Benchmark for C4H26B14N4O26 (P-1)

Volume: calculated: r2SCAN+rVV10 8.66 Å³/atom | expt.: 8.89 Å³/atom (293 K, diffraction)